| compound | symmetry | system | experimental value | functional | remark | result |
|---|---|---|---|---|---|---|
| Pb3HfTi2O9 | P4mm | - | - | DFT (PBE) | - | elastic constant C13 55.79 GPa; elastic constant C33 37.64 GPa; elastic constant C44 28.36 GPa; Poisson's ratio νH in the Hill approximation 0.277; vL (polycrystal) 3.557 km s⁻¹; S-wave velocity of the polycrystalline material 1.975 km s⁻¹ |
| Al3P2As | P3m1 | - | - | PBE+D3(BJ) | - | elastic constant C13 43.96 GPa; elastic constant C33 161.4 GPa; elastic constant C44 39.19 GPa; Poisson's ratio νH in the Hill approximation 0.272; empirical-model Hv 6.745 GPa; vL (polycrystal) 7.070 km s⁻¹ |
| CuAu-type In₀.₅Ga₀.₅As | - | - | - | DFT (PBEsol) | doubtful | elastic constant C13 46.80 GPa; elastic constant C33 92.81 GPa; elastic constant C44 41.78 GPa |
| Ba2CuTeO6 | I4/m | on the lattice of Sr2CuTeO6 | - | DFT (PBEsol) | - | elastic constant C13 141.1 GPa; elastic constant C33 113.2 GPa; elastic constant C44 62.88 GPa; largest local magnetic moment (spin contribution) 0.465 Bohr magnetons; Poisson's ratio νH in the Hill approximation 0.331; vL (polycrystal) 5.327 km s⁻¹ |
| Al₃As₂Sb | P3m1, No. 156 | - | - | vdW-DF-cx | - | elastic constant C13 32.72 GPa; elastic constant C33 124.2 GPa; elastic constant C44 30.28 GPa |
| MoAlN₂ | P3m1, No. 156 | - | - | DFT (PBE) | - | elastic constant C13 164.6 GPa; elastic constant C33 478.3 GPa; elastic constant C44 62.86 GPa; free-carrier plasma energy averaged over all directions 3.498 eV; ab-plane unscreened plasma frequency 3.496 eV; c-axis unscreened plasma energy 3.502 eV |
| YGaN₂ | P4̄m2, No. 115 | - | - | DFT (PBEsol) | - | elastic constant C13 119.0 GPa; elastic constant C33 171.3 GPa; elastic constant C44 26.48 GPa; Poisson's ratio νH in the Hill approximation 0.390; vL (polycrystal) 5.796 km s⁻¹; S-wave velocity of the polycrystalline material 2.464 km s⁻¹ |
| Al6P5N | P31m | - | - | DFT (PBEsol) | - | elastic constant C13 51.88 GPa; elastic constant C33 196.4 GPa; elastic constant C44 39.97 GPa; Poisson's ratio νH in the Hill approximation 0.286; empirical-model Hv 7.447 GPa; vL (polycrystal) 8.108 km s⁻¹ |
| niobium(IV) sulfide | P3̄m1, No. 164 | - | - | GFN1-xTB (tight binding) | - | elastic constant C13 54.27 GPa; elastic constant C33 214.2 GPa; elastic constant C44 19.56 GPa |
| ScGe2SbSe5 | P3m1 | - | - | DFT (LDA) | - | elastic constant C13 30.78 GPa; elastic constant C33 82.36 GPa; elastic constant C44 34.12 GPa; Poisson's ratio νH in the Hill approximation 0.239 |
| CdZn₂Te₃ | P3m1, No. 156 | - | - | DFT (PBE) | - | elastic constant C13 23.63 GPa; elastic constant C33 76.35 GPa; elastic constant C44 16.05 GPa; Poisson's ratio νH in the Hill approximation 0.300; vL (polycrystal) 3.427 km s⁻¹; S-wave velocity of the polycrystalline material 1.833 km s⁻¹ |
| niobium monoarsenide | P6₃/mmc, No. 194 | - | - | DFT (PBE) | - | elastic constant C13 131.6 GPa; elastic constant C33 313.7 GPa; elastic constant C44 179.0 GPa; Poisson's ratio νH in the Hill approximation 0.255; vL (polycrystal) 5.942 km s⁻¹; S-wave velocity of the polycrystalline material 3.407 km s⁻¹ |
| tetragonal Bi₂Pd | - | - | - | PBE+D3(BJ) | - | elastic constant C13 54.29 GPa; elastic constant C33 83.38 GPa; elastic constant C44 22.93 GPa; Poisson's ratio νH in the Hill approximation 0.356; vL (polycrystal) 2.891 km s⁻¹; S-wave velocity of the polycrystalline material 1.366 km s⁻¹ |
| AuInO₂ | R3̄m, No. 166 | - | - | DFT (PBEsol) | - | elastic constant C13 114.6 GPa; elastic constant C33 339.9 GPa; elastic constant C44 16.45 GPa; Poisson's ratio νH in the Hill approximation 0.384; vL (polycrystal) 4.316 km s⁻¹; S-wave velocity of the polycrystalline material 1.873 km s⁻¹ |
| ordered In₀.₅Al₀.₅Sb | P3m1, No. 156 | - | - | DFT (PBEsol) | - | elastic constant C13 25.12 GPa; elastic constant C33 97.41 GPa; elastic constant C44 19.08 GPa; Poisson's ratio νH in the Hill approximation 0.285; empirical-model Hv 3.620 GPa; vL (polycrystal) 3.987 km s⁻¹ |
| 2H-tungsten(IV) selenide | - | - | WSe2 (2H, P63/mmc): C33 52.1 GPa (few layers, 300 K, Raman spectroscopy with linear chain analysis), C44 18.6 GPa (few layers, 300 K, Raman spectroscopy with linear chain analysis) | rVV10 | - | elastic constant C13 14.02 GPa; elastic constant C33 56.00 GPa; elastic constant C44 14.49 GPa; Poisson's ratio νH in the Hill approximation 0.230 |
| ordered Sn₀.₁Si₀.₄Ge₀.₅ | I4̄, No. 82 | - | - | GFN1-xTB (tight binding) | - | elastic constant C13 58.74 GPa; elastic constant C33 112.7 GPa; elastic constant C44 44.78 GPa; Poisson's ratio νH in the Hill approximation 0.294; empirical-model Hv 5.497 GPa; vL (polycrystal) 5.495 km s⁻¹ |
| ordered AlSe₀.₆₂₅S₀.₃₇₅ | P3m1, No. 156 | - | - | PBE+D3(BJ) | - | elastic constant C13 9.87 GPa; elastic constant C33 35.53 GPa; elastic constant C44 8.94 GPa |
| TaRuCo₂ | P4/mmm, No. 123 | - | - | DFT (PBE) | - | elastic constant C13 184.7 GPa; elastic constant C33 368.4 GPa; elastic constant C44 171.0 GPa; free-carrier plasma energy averaged over all directions 5.065 eV; ab-plane unscreened plasma frequency 4.820 eV; c-axis unscreened plasma energy 5.522 eV |
| NiCuAl₂ | P4/mmm, No. 123 | - | - | DFT (PBEsol) | - | elastic constant C13 132.0 GPa; elastic constant C33 182.5 GPa; elastic constant C44 117.7 GPa; free-carrier plasma energy averaged over all directions 6.631 eV; ab-plane unscreened plasma frequency 6.889 eV; c-axis unscreened plasma energy 6.081 eV |
| B₂NP | P3m1, No. 156 | - | - | GFN1-xTB (tight binding) | - | elastic constant C13 80.11 GPa; elastic constant C33 621.4 GPa; elastic constant C44 149.1 GPa; Poisson's ratio νH in the Hill approximation 0.184; empirical-model Hv 26.32 GPa; vL (polycrystal) 12.08 km s⁻¹ |
| Ba₈As₄OH₂ | I4/mmm, No. 139 | - | - | DFT (r2SCAN) | - | elastic constant C13 18.63 GPa; elastic constant C33 82.62 GPa; elastic constant C44 14.68 GPa; Poisson's ratio νH in the Hill approximation 0.277; vL (polycrystal) 3.607 km s⁻¹; S-wave velocity of the polycrystalline material 2.003 km s⁻¹ |
| Al2AsSb | P-4m2 | - | - | DFT (LDA) | - | elastic constant C13 47.52 GPa; elastic constant C33 95.45 GPa; elastic constant C44 46.04 GPa; Poisson's ratio νH in the Hill approximation 0.261; empirical-model Hv 5.514 GPa; vL (polycrystal) 5.235 km s⁻¹ |
| ordered NiSe₀.₅S₀.₅ | P6̄m2, No. 187 | - | - | DFT (PBEsol) | - | elastic constant C13 112.6 GPa; elastic constant C33 211.9 GPa; elastic constant C44 3.17 GPa; Poisson's ratio νH in the Hill approximation 0.454 |